AlAsIn2P2 (P3m1, #156) by PBEsol → mean electron mass 0.07 electron masses
CoNi2Ta (Fmmm, #69) by HSE06 → volume 12 Å³ per atom
Se4W (P4/mcc, #124) by PBEsol (remark: doubtful: the cell is unstable against strain in DFT) → elastic constant C11 39.95 GPa, elastic constant C12 81.26 GPa, elastic constant C13 13.27 GPa, elastic constant C33 153.4 GPa, elastic constant C44 4.52 GPa
MgO8P2Sn (C2/m, #12), under biaxial strain of -1% in the (100) plane by DD-RSH-CAM → calculated smallest direct gap 7.526 eV
Ir3Na3SSe5 (Cm, #8) by PET-OMAD-S (machine-learned potential) → volume 20 Å³ per atom
Co2FeGa (Fm-3m, #225), +2.4% biaxial strain parallel to (001), zero out-of-plane strain by HSE06 → calculated band gap 0.0 eV [measured: unstrained Co2FeGa (Fm-3m): band gap = 0 eV (metallic, no gap)]
IPSr2 (P-3m1, #164), constrained to the Ba2PI lattice by PBEsol → calculated band gap 1.4 eV
Sr2Zn3 (P-3m1, #164) by r2SCAN → volume 30 Å³ per atom
MgCuNi2C (P4/mmm) by LDA → density of states within about 0.2 eV of the Fermi level 0.496 states/eV per atom
Ca2LiNSe (P4/mmm, #123) by LAK → energy of formation -1.3 eV per atom
InLiSc2 (Cmcm, #63) by PET-OMAD-S (machine-learned potential) → volume 21 Å³ per atom
AuIn4Sb5 (Imm2, #44) by PET-OMAD-S (machine-learned potential) → lowest optical phonon at the zone centre (negative if imaginary) 22.12 cm⁻¹
monoclinic Ga2Se3, under biaxial strain of +3% in the (010) plane by r2SCAN → calculated band gap 1.5 eV [measured: unstrained Ga2Se3 (β, Cc): band gap = 2.04 eV (77 K, indirect, electroabsorption)]
Ge4Se5Sr (Immm, #71) by HSE06 → calculated smallest direct gap 1.031 eV
BaCdIn3 (I-4m2, #119), ε = +2% along [100], all other strain components zero by HSE06 → calculated band gap 0.0 eV
Ge2O6Zr (P-31m, #162) by r2SCAN → calculated smallest direct gap 4.309 eV
ordered Ge2.5Si1.5C (R3m, #160) by LDA → density of states within about 0.2 eV of the Fermi level 0.135 states/eV per atom
AlHfLiPt (F-43m, #216) by LAK → calculated band gap 1.5 eV
GaIn2LaO6 (R-3, #148) by PBEsol → static permittivity 15
B19 TiAu (Pmma), +1% biaxial strain in the (001) plane by r2SCAN+rVV10 → volume 17 Å³ per atom [measured: unstrained TiAu (Pm-3m): volume = 17.23 Å³/atom (diffraction)]
N4TaV2Zr (P2/m, #10) by PBEsol → bulk modulus 288 GPa
BiLaLi2SSe3 (Pm, #6) by r2SCAN → static permittivity 46
TeTi3 (Pm-3m, #221) by OFR2 → energy of formation -0.3 eV per atom
rock-salt BaO (Fm-3m, #225), at 0.5 GPa by LC-ωPBE → volume 21 Å³ per atom